Computed values

With GW (G0W0 from PBE), we obtain for diamond cubic Si (Fd-3m) a calculated band gap of 1.06 eV. In the lab, it shows a band gap of 1.1 eV (diamond cubic).
Calculations on the (110) face of R-niobium(V) oxide (C2/m) (11.0 Å film) with GGA-PBEsol yield an ionization energy of 6.73 eV. Experimentally, Nb2O5 (phase not stated) has an ionisation energy of 7.79 eV.
Calculations on a (001) film of MgO (about 10 Å thick, with Ge for the outermost Mg) with WC yield an electron affinity (EA) of 3.03 eV.
Calculations on the (0001) surface of TaGeSi (P3212) (6.6 Å film) with GGA-PBE yield a N(E) within ~0.2 eV of E_F of 0.766 states/eV per atom.
With r²SCAN, we obtain for ordered InP0.4As0.6 (Cm) a calculated largest energy gap near the Fermi level of 0.387 eV and a calculated ε(lowest unoccupied) − ε(highest occupied) of 0.387 eV. In the lab, InP0.4As0.6 (alloy, F-43m) shows a band gap of 0.79 eV (film, 77 K, photoluminescence).
With PBE+D3(BJ), we obtain for the P_S defect (site 1 of 3) in WNbS3Te (P3m1) (1 in 12) a lattice parameter along the a axis of 3.257 Å, a c of 12.65 Å, a ⟨d⟩ from the doped site to its 3 NNs of 2.420 Å and a per-atom volume change ΔV/V_0 of 1.119 %.
With AM05, we obtain for the Va_Al (q = 0) defect in Cu3Al intermetallic (Pmmm) (32-atom cell, Al-rich) (remark: doubtful: it includes the strain energy of another functional's geometry) a ΔE_f of 2.14 eV.
With r²SCAN, we obtain for the cadmium zinc telluride CdZn5Te6 (P1) a lattice parameter along the a axis of 4.370 Å, a b of 7.584 Å and a c of 11.58 Å.
Calculations on the P_C defect (next to 2 Hf and 4 Ta) in hafnium tantalum carbide HfTa3C4 (Pm-3m) (1 in 16) with r2SCAN+D3(BJ)-ATM (remark: doubtful) yield a substitution energy of 1.80 eV.
With DFT-LDA, we obtain for the (11-20) surface of HfMoN2 (P-6m2) (8.9 Å film) (remark: doubtful: it includes the strain energy of another functional's geometry) a surface energy γ of 2.73 J m-2.
With r²SCAN, we obtain for the (11-20) face of NiFe intermetallic (R-3m) (6.3 Å film) a calculated band gap of 0.00 eV.
With GGA-PBE, we obtain for the (11-20) face of Ge5Si2C3 (R3m) (3.5 Å film) a N(E) within ~0.2 eV of E_F of 0.378 states/eV per atom.
Calculations on the (10-10) face of wurtzite boron phosphide (13.8 Å film) with GGA-PBEsol yield a calculated direct band gap of 1.320 eV. Experimentally, BP (F-43m) has a smallest direct gap of 4.25 eV (film, photo- and electroreflectance).
Calculations on YRu3Si2 (P6/mmm) with PET-MAD-S 1.6 (machine-learned potential) yield a volume per atom of 15.9 Å³ per atom.
With r2SCAN+D3(BJ), we obtain for a sheet of In5GaSe6 (Cm) (1 layer) a calculated band gap of 1.97 eV.
With GGA-PBE, we obtain for the (010) face of ordered Hf0.5Zr0.5O2 (Pmmn) (5.4 Å film) a calculated direct band gap of 2.611 eV.
With GGA-PBE, we obtain for Sb substituting for Se (site 1 of 3) in SnPt2Se6 (P-3m1) (1 in 24) a N(E) within ~0.4 eV of E_F of 0.192 states/eV per atom.
Calculations on an ultrathin sheet of GeBrI (P3m1) (2 layers) with r²SCAN (remark: doubtful) yield an ionization energy of 5.76 eV.
Calculations on the (100) face of lanthanum rhodium germanide LaRhGe3 (I4mm) (4.4 Å film) with LDA+SOC (remark: doubtful: it includes the strain energy of another functional's geometry) yield a surface energy γ of 1.28 J m-2.
Calculations on the (100) surface of TaNi3 (Pmmn) (8.5 Å film) with DFT-LDA yield a WF of 5.11 eV.
With GGA-PBEsol, we obtain for TaBaSbO6 (P312) (remark: without LO-TO splitting) a maximum zone-center phonon frequency (no LO-TO splitting) of 719 cm⁻¹.
Calculations on a (001)-oriented film of strontium gold carbide Sr2AuC (about 10 Å thick, with Hg for the outermost Au) with GGA-PBEsol yield a WF of 2.89 eV.
With GGA-PBE, we obtain for B2 cobalt aluminide (remark: doubtful: it includes the strain energy of another functional's geometry) an E_f of -0.60 eV/atom. Measurements on CoAl (Pm-3m) find a formation enthalpy of -110 kJ/mol (thermochemical measurement).
With PBE+D3, we obtain for the (100) face of Ge3Si2C (Imm2) (3.6 Å film) an ionization energy of 4.78 eV.